Simulation summary

Mg2Sn2As3 (space group R3m, no. 160), V_Sn⁰ center (3-fold site), supercell size: 28 atoms | GGA-PBEsol | D(E) averaged from about 0.4 eV below to about 0.4 eV above EF 0.353 states/eV per atom
BiSbSeTe2 (space group R3m, no. 160), Sb_Bi⁰ center, +2.4% biaxial (0001) strain, 35-atom supercell, elemental reference states | vdW-DF2 (remark: doubtful: it includes the strain energy of another functional's geometry) | formation energy 0.1 eV
Si5C4Ge (space group Imm2, no. 44) | LDA (remark: doubtful: it includes the strain energy of another functional's geometry) | ΔHf 0.0 eV/atom
GaAl2N2As (space group I-4m2, no. 119) | PET-OMat-S (machine-learned potential) | V/N 14 Å^3/atom
HfSiO4 (space group F-43m, no. 216) | GGA-PBE | theoretical minimum vertical band gap 4.784 eV
Ag2IBr (space group P4/mmm, no. 123) | vdW-DF2 | theoretical E_gap 0.8 eV
Hf4ZrSe9Te (space group P3m1), neutral Se vacancy (site 5 of 9), 45-atom cell, from the pure elements | MACE-MPA-0 (machine-learned potential) (remark: doubtful: it includes the strain energy of another functional's geometry) | formation energy 2.3 eV
In2CS (space group P3m1, no. 156), Ti_In center (3-fold site), 12.5% Ti-doped, at a (0001) biaxial strain of +1% (ordered structure's axes) | rSCAN (remark: doubtful: the moment doesn't fit the electron count, so bands are partly filled on this k-mesh) | net spin magnetization integrated over the cell 0.884 Bohr magnetons | maximum local spin moment 0.456 Bohr magnetons
PdAu (space group R-3m, no. 166), (10-10) surface, film 4.1 angstroms in thickness | revPBE (remark: doubtful: it includes the strain energy of another functional's geometry) | surface energy 1.2 J/m^2
Co3Ni4Cu3 (space group P3m1, no. 156) | GGA-PBEsol | ΔHf 0.0 eV/atom
CaMg2 (space group P63/mmc, no. 194), (10-10) surface, film 5.4 angstroms in thickness | GGA-PBEsol | work function 3.0 eV
In2PAs (space group R3m, no. 160) | r²SCAN | lattice parameter along the a axis 4.248 Å | lattice parameter c 41.63 Å
CsRbO6Cl2 (space group R3m, no. 160) | SevenNet-0 (machine-learned potential) | V/N 21 Å^3/atom
zinc-blende BP (space group F-43m), (110) surface, 6.4 Å film | HSE06@PBE | theoretical minimum vertical band gap 2.410 eV; vs measured: BP (F-43m): smallest direct gap 4.25 eV (film, photo- and electroreflectance)
Hf4SSe7 (space group P1, no. 1), Sb_Se center (site 5 of 7), 1 out of 14 | PBE+D3(BJ) | theoretical HOMO-LUMO gap 0.000 eV
ZnS (space group Cm, no. 8), V_Zn⁰ center (site 6 of 7), 42-atom cell, Zn-rich growth conditions | WC (remark: doubtful: it includes the strain energy of another functional's geometry) | formation energy 4.1 eV
HfZrCl8 (space group P2, no. 3) | PBE+D3(BJ) | V/N 27 Å^3/atom
AgIn (space group C2/m, no. 12), (100) surface, film 7.3 angstroms in thickness | GGA-PBE | work function 4.1 eV
Y2Sc3InN6 (space group Cm, no. 8), In_Y⁰ center (site 1 of 2), supercell size: 24 atoms | GGA-PBEsol | average outward displacement of the defect's nearest neighbors 0.004 Å | maximum atomic displacement in the host lattice 0.066 Å
Sn4S7Se (space group Cm), sheet, 2 layers | PBE+D3(BJ) | theoretical E_gap 1.1 eV
InGa4As3Sb2 (space group Imm2), (010) surface, 8.5 Å film | GGA-PBE | surface energy 0.5 J/m^2
skippenite (Bi2Se2Te) (space group R-3m), sheet, 3 layers | PBEsol+D3(BJ) | theoretical E_gap 0.6 eV; vs measured: bulk Bi2Se2Te (alloy, R-3m): band gap 0.25 eV (ARPES at 10-80 K)
WMoO6 (space group P4mm) | GGA-PBEsol | theoretical HOMO-LUMO gap 0.169 eV
ZrSnS3Se (space group P3m1, no. 156), N_Se center, 1 out of 4 | r2SCAN+D3(BJ) | ΔE_sub 2.5 eV
SnGe (space group Pmma, no. 51) | MACE-MPA-0 (machine-learned potential) | ΔHf 0.1 eV/atom
CaIn2 (space group P63/mmc, no. 194), (11-20) surface, film 9.7 angstroms in thickness | GGA-PBEsol | mean nearest-neighbor separation 3.035 Å | film thickness measured between the outermost atomic centers 7.780 Å | shortest interatomic distance d_min 2.917 Å
Hf2ZrSn3N8 (space group P1, no. 1), V_Sn⁰ center (site 3 of 3), supercell size: 28 atoms | GGA-PBEsol | maximum local spin moment 0.582 Bohr magnetons
ScAgGe (space group P-62m, no. 189) | PET-MAD-S 1.6 (machine-learned potential) | V/N 18 Å^3/atom
Mg4ZnO5 (space group Immm, no. 71), (010) surface, film 8.4 angstroms in thickness | r²SCAN | EA 1.7 eV
SbAs (space group R3m), neutral Sb vacancy, 32-atom cell, As-rich | MACE-MPA-0 (machine-learned potential) | formation energy 1.1 eV
In2Ga2AlSb5 (space group C2, no. 5), Pb_Ga center (site 2 of 2), 1 out of 6 | r²SCAN | ΔE_sub 1.0 eV
Ta2Mo2AsP3 (space group Cm), (010) surface, 5.0 Å film | GGA-PBEsol | mean nearest-neighbor separation 2.420 Å | film thickness measured between the outermost atomic centers 3.959 Å | shortest interatomic distance d_min 2.338 Å